Compound, Space group, Case, measured, Method, Remark, Result
monoclinic HfSnTe₂Se₂, No. 5, -, -, PW91, -, CBM effective mass 0.60 mₑ
monoclinic GaB₃N₂As₂, No. 8, -, -, PBE+D3(BJ), -, average distance from the As site to the atoms in its nearest-neighbour shell 2.154 Å
wakefieldite (CeVO₄), -, -, "a = 7.354, c = 6.488 Å (wakefieldite, zircon type, natural mineral with small Pb content), density 4.76 g/cm³ (kusuite, tetragonal)", PBE, -, lattice parameter a 7.371 Å; c-axis lattice parameter 6.476 Å; density 4.815 g/cm3; mean distance to the closest neighbouring atom 1.849 Å
rhombohedral Cs₂GeCl₃I₃, No. 160, -, -, rSCAN, doubtful: it includes the strain energy of another functional's geometry, ΔHf -1.31 eV atom⁻¹
RhCo, R-3m, +0.8% uniaxial strain along [0001], -, PBEsol, -, mean transverse strain ε_trans -0.138 %
GaAlSb2, R3m, -, -, GW (G0W0 from PBE), -, calculated direct band gap 0.889 eV
tetragonal HfWO₅, No. 107, at 6 GPa, -, PBEsol, -, mean atomic volume 18.1 A^3/atom
trigonal In₃NPAs, No. 156, -, -, PBEsol, -, D(E) averaged from about 0.2 eV below to about 0.2 eV above EF 0.121 states/eV per atom
rhombohedral PdNi, No. 166, +1% biaxial strain in the (0001) plane, -, PBEsol, -, total magnetic moment per atom 0.54 μB/atom
hexagonal W₆AlSiC₄, No. 187, on the lattice of Ti6AlSiC4, -, PBE, -, D(E) averaged from about 0.4 eV below to about 0.4 eV above EF 0.620 states/eV per atom
rhombohedral AgBiSe₂, No. 166, +2.4% biaxial strain in the (11-20) plane, unstrained AgBiSe2 (P-3m1): band gap 0.6 eV (at an unstated temperature), GLLB-SC, -, calculated Eg 0.85 eV
cubic AgIn, No. 227, -, -, LDA, -, D(E) averaged from about 0.2 eV below to about 0.2 eV above EF 0.390 states/eV per atom; avg. Fermi velocity vF 10.70 10⁵ m/s
monoclinic GeSi₂N₄, No. 6, +1.5% uniaxial strain along [010], -, HSE06@PBE, -, calculated direct band gap 5.208 eV
tetragonal ordered Cd₀.₆Zn₀.₄S, No. 139, -, -, PBEsol, -, ΔHf -0.52 eV atom⁻¹
tetragonal ordered ZnS₀.₅Te₀.₅, No. 115, -, -, PBE, -, lowest Γ-point phonon frequency excluding acoustic modes (imaginary reported as negative) 66.23 cm⁻¹
P₂Te₂S, -, isolated sheet, -, PBE+rVV10L, doubtful: it includes the strain energy of another functional's geometry, ΔHf 0.13 eV atom⁻¹